Calculated properties

According to PBEsol, ZrO2 [P4_2/nmc, #137] (-0.75% uniaxial strain along [110]) has a lowest zone-center optical phonon frequency (negative if imaginary) of 121.5 cm⁻¹, a direction-averaged optical dielectric constant of 5.591 and a long-wavelength refractive index n∞ averaged over polarisation directions of 2.365. When ZrO2 (tetragonal, P42/nmc) is measured, the refractive index is 2.05 (film, visible region, approximate). When unstrained ZrO2 (tetragonal, P42/nmc) is measured, the electronic permittivity is 4.9 (orientation average).
According to PBEsol, ZrMoGeSi3 [Amm2, #38] (on the lattice of WMoGeSi3) has a N(E) within ~0.2 eV of EF of 0.369 states/eV per atom.
At the PET-MAD-S 1.6 (machine-learned potential) level, B2NP [P3m1] (+2% biaxial strain in the (11-20) plane) shows a lowest zone-center optical phonon frequency (negative if imaginary) of 304.8 cm⁻¹.
According to LDA, PbBi2SnO6 [R3, #146] has a heat of formation of -1.58 eV per atom.
According to HSE06@PBE, a sheet of Bi2Te2Se (-2% biaxial strain in its plane) has an ionization potential (IP) of 5.38 eV.
At the SCAN level, Re2Zn [I4/mmm, #139] (remark: doubtful: it includes the strain energy of another functional's geometry) shows a heat of formation of 0.09 eV per atom.
At the LDA level, WMoTe4 [Cm, #8] (at 1 GPa) shows an average volume per atom of 24.0 Å^3/atom.
At the PET-OMat-S (machine-learned potential) level, MnFeAgGe [F-43m] shows a heat of formation of 0.26 eV per atom.
At the PBEsol level, GaAlN2 [Pna21] shows an average volume per atom of 10.9 Å^3/atom.
At the LDA level, Sn3SSe5 [P3m1, #156] (-3% uniaxial strain along [0001]) shows a calculated smallest direct gap of 0.409 eV. Experimentally, unstrained Sn3SSe5 (alloy, P-3m1) has an optical gap of 1.41 eV (300 K, piezoreflectance).
According to PBEsol, SnGe2Se3 [P-3m1, #164] (+2% biaxial strain in the (0001) plane) has a strain energy per atom of 5.596 meV per atom and a mean in-plane stress σ∥ (positive = tensile) of 1.905 GPa.
According to HSE06, HfGeSi4O12 [C2, #5] (at 3 GPa) has a calculated bandgap of 6.66 eV.
At the rSCAN level, Mg2GeSiN4 [Pc, #7] (+1% uniaxial strain along [100]) shows a hole effective mass mh* harmonically averaged over directions of 1.587 m_e.
According to PBE+D3(BJ), WMoS3Se [P3m1, #156] (-1.2% uniaxial strain along [0001]) has a mean transverse strain ε_trans of 0.055 %.
According to r2SCAN, InI [Cmcm, #63] (at 6 GPa) has a longest I bond length in the first coordination shell of 3.265 Å and a volumetric strain of -18.91 %.
At the PBE+D3(BJ) level, SnCSi2Te8 [P3m1] shows a heat of formation of 0.73 eV per atom.
At the PBE level, CsRbFCl [P4mm, #99] (+0.5% uniaxial strain along [110]) shows a calculated smallest direct gap of 4.805 eV.
At the BLYP level, La3Co2 [R-3, #148] shows an average volume per atom of 26.5 Å^3/atom.
At the PBEsol level, Hf2Zr2C3N [R-3m, #166] shows a N(E) within ~0.2 eV of EF of 0.159 states/eV per atom.
According to r2SCAN, Cd6SeTe5 [P2/m, #10] has a mean bond length between the Cd site and its 6 nearest neighbours of 3.029 Å.
According to PET-OMat-S (machine-learned potential), ScCo4Al8 [I4/mmm, #139] (-1.6% biaxial strain in the (110) plane) has an average volume per atom of 13.6 Å^3/atom.
According to PET-OMAD-S+D3(BJ) (machine-learned potential), PbGeSiN4 [Pm] has a modulus of rigidity (Hill average) of 58.10 GPa, a VRH Young's modulus of 153.9 GPa, an isotropic Poisson ratio (VRH) of 0.324, a longitudinal wave speed cL in a polycrystal of 5.708 km/s, a S-wave velocity of the polycrystalline material of 2.912 km/s and a ΘD (elastic) of 417.4 K.
According to PBE, Ga2AlPAs2 [Pm, #6] has an average volume per atom of 22.7 Å^3/atom.
At the MACE-MPA-0 (machine-learned potential) level, beta-LiAl [Fd-3m] shows a lowest zone-center optical phonon frequency (negative if imaginary) of 254.9 cm⁻¹.
At the optB88-vdW level, IrNiCu [Fmm2, #42] (remark: doubtful) shows a net magnetization of 0.20 μB per atom.
At the rev-vdW-DF2 level, LuScO3 [R3m] (+1.5% uniaxial strain along [0001]) shows an average volume per atom of 13.3 Å^3/atom.
According to LDA, beta-Hg2MoO4 (+0.8% uniaxial strain along [001]) (remark: doubtful) has a conduction-band effective mass of 0.98 m_e.
According to SevenNet-l3i5 (machine-learned potential), TiSiO4 [P2, #3] (+3% uniaxial strain along [001], other dimensions held) (remark: without LO-TO splitting) has a highest optical phonon frequency at Γ of 1069 cm⁻¹.
At the WC level, an ultrathin sheet of TiVO4 (+1.5% uniaxial strain in its plane, at right angles to a shortest lattice vector, other dimensions held) shows a N(E) within ~0.2 eV of EF of 0.519 states/eV per atom, a spin polarization near the Fermi level of 99.98 % and a maximum spin magnetic moment on a single atom of 0.776 Bohr magnetons.
According to MACE-MPA-0 (machine-learned potential), Ge2SnC3 [P3m1, #156] has a lowest zone-center optical phonon frequency (negative if imaginary) of 88.67 cm⁻¹.
At the PBEsol0 level, ScAlN2 [P4/mmm, #123] shows a calculated smallest direct gap of 2.421 eV.
At the LDA level, In2PAs [P3m1] (remark: without LO-TO splitting) shows a highest optical phonon frequency at Γ of 311 cm⁻¹.